First-principles data

VSbO4 [I41md] was studied in r2SCAN meta-GGA, where its maximum local magnetic moment equals 1.51 μ_B, its spontaneous magnetization equals 0.35 T and its energy of the lowest non-ferromagnetic order relative to the ferromagnetic state equals 2 meV per magnetic atom.
In the lab, CoV2O6 (P-1) shows a saturation moment per atom of 0.3556 μB (single crystal, in a saturating field, magnetisation). In the lab, CoV2O6 (C2/m) shows an ordered moment of 4.77 μB (for Co, including a large orbital part, at 4 K, by neutron diffraction, on a powder). Within r2SCAN+U, γ-CoV2O6 [P-1] (remark: the magnetic order is undecided) is found to have a maximum local magnetic moment of 2.58 μ_B, a spontaneous magnetization of 0.35 T and an energy of the lowest non-ferromagnetic order relative to the ferromagnetic state of 0.0 meV per magnetic atom.
a (010)-oriented Mg2CdS3 surface [Fdd2, No. 43] was studied in r2SCAN+rVV10, where its ionisation energy equals 6.64 eV.
BaLaCuS3 [Pnma, No. 62] was studied in r2SCAN meta-GGA, where its heat of formation equals -2.00 eV/atom.
Within isotropic Eliashberg theory in r2SCAN, Ba2Zn [I4/mmm] is found to have a r2SCAN superconducting transition temperature from isotropic Eliashberg theory including any spin-orbit correction of 0.6 K.
Within r2SCAN meta-GGA, the (105) surface of DyIr2Si2 [I4/mmm] is found to have a surface energy of 1.92 J/m^2.
Within r2SCAN+rVV10, a (011)-oriented Cs2Se surface [Pnma, No. 62] is found to have an ionisation energy of 2.62 eV.
Within r2SCAN+D4, with independent particles, Sb8Se3 [R-3m, No. 166] is found to have a k_film(248 nm) of 2.42 and a film RI at 248 nm of 1.03.
Within r2SCAN meta-GGA, the (352) surface of vysotskite (PdS) [P42/m] (remark: may be polar) is found to have a surface energy of 0.98 J/m^2.
ZnPt3O6 [Cmmm, No. 65] (element: Zn) was studied in r2SCAN, harmonic, where its lowest zone-center optical phonon frequency from r2SCAN (imaginary modes shown as negative) equals 100 cm-1, its r2SCAN maximum zone-center phonon frequency without the nonanalytic correction equals 741 cm-1, its ω_min at cell-doubling q-points (r2SCAN, negative if imaginary) equals 33 cm-1, its wavenumber of the largest imaginary mode at the r²SCAN level (written as negative, 0 if absent) equals 0 cm-1, its upper limit of the r2SCAN phonon spectrum equals 779 cm-1 and its r²SCAN mean phonon frequency equals 390 cm-1.
LiSnCl3 [R3c, No. 161] was studied in r2SCAN with the gap of HSE06, with independent particles, where its largest principal refractive index at 450 nm equals 2.00.
ReRu3 [P63/mmc, No. 194] was studied in r2SCAN meta-GGA, where its G-modulus equals 218 GPa and its tensile modulus equals 544 GPa.
Within r2SCAN, from the optical spectrum, TaW4 [R-3m, No. 166] is found to have a Drude plasma energy ħω_p of 6.72 eV.
Within r2SCAN meta-GGA, Mg3CdO4 [Pmn21, No. 31] is found to have a total magnetic moment per atom of 0.00 μB/atom.
Within HSE06 hybrid DFT, Ba5Si8O21 [Cc, No. 9] is found to have a calculated min. direct gap of 6.29 eV.
Within r2SCAN meta-GGA, BaGaBi2 [I4/mmm, No. 139] is found to have a volume of 33.8 Å^3/atom.
rock-salt CaPo was studied in r2SCAN meta-GGA, where its r2SCAN phonon thermal conductivity in the a direction at 300 K from Boltzmann transport theory equals 8.05 W/(m K), its r2SCAN lattice thermal conductivity κL in the b direction at 300 K from the phonon Boltzmann equation equals 8.05 W/(m K), its κL along c at 300 K (r2SCAN-BTE) equals 8.05 W/(m K), its Λ at κ_cum/κL = 0.5 (r2SCAN phonon BTE, 300 K) equals 72.0 nm, its direction-averaged phonon thermal conductivity of the isotopically pure crystal at 300 K from the Boltzmann transport equation with r2SCAN equals 8.06 W/(m K) and its proportion of heat-carrying phonon scattering due to four-phonon interactions in an r2SCAN BTE calculation at 300 K equals 19.8 %.
Within r2SCAN meta-GGA, Ca3MgTe4 [Cmmm] is found to have a K0 of 42 GPa.
a (21-30)-oriented Nb2AuAl3 surface [P63/mmc, No. 194] was studied in r2SCAN+rVV10, where its surface energy equals 2.25 J/m^2.
Ti3V [Cmcm, No. 63] was studied in r2SCAN, from the Fermi surface, where its mean plasma energy ħω_p equals 3.08 eV.
Cu2MgSiSe2S2 [C2, No. 5] was studied in strained cells' levels (r2SCAN, without spin-orbit coupling), where its valence-band deformation potential equals 0.6 eV.
a (012)-oriented TaCoP surface [Pnma, No. 62] was studied in r2SCAN meta-GGA, where its electron work function equals 4.30 eV.
Within r2SCAN meta-GGA, a (105)-oriented CaZnBi2 surface [I4/mmm, No. 139] is found to have a surface energy of 0.40 J/m^2.
sudburyite (PdSb) [P63/mmc] was studied in linear response in r2SCAN, where its electron-phonon coupling constant equals 0.54.
Ce2ThS3 [P-3m1, No. 164] was studied in r2SCAN meta-GGA, where its total magnetic moment per atom equals 0.00 μB/atom.
When Cu3TaSe4 (P-43m) is measured, the band gap is 2.43 eV (powder, optical absorption). Within HSE06 hybrid DFT, sulvanite-type Cu3TaSe4 is found to have a calculated band gap of 2.54 eV.
Within r2SCAN meta-GGA, Rh2SnSi [Pmmn, No. 59] is found to have a ρ_calc of 8.89 g/cm³, a ΔE vs. competing phases of -16 meV atom⁻¹, an E_coh of 5.38 eV/atom and an electronic DOS g(EF) of 0.29 per eV per atom.
BeHgSn2As4 [I-42m, No. 121] was studied in r2SCAN+rVV10, where its volume equals 24.7 Å^3/atom.
Within r2SCAN meta-GGA, TiWSe [P4/nmm] is found to have a heat of formation of -0.74 eV/atom.
Within r2SCAN+rVV10, harmonic, Ag4HgGe2S7 [Cc] is found to have a 1D u_rms(Ag) at 298 K (r2SCAN+rVV10) of 0.2034 Å.
Within an optimally tuned hybrid with spin-orbit coupling, CuAl3As2Se2 [P-4m2, No. 115] is found to have a calculated band gap of 2.26 eV.
FeTe6O13 [R-3] was studied in r2SCAN+U (remark: without LO-TO splitting), where its top zone-centre optical mode equals 780 cm-1.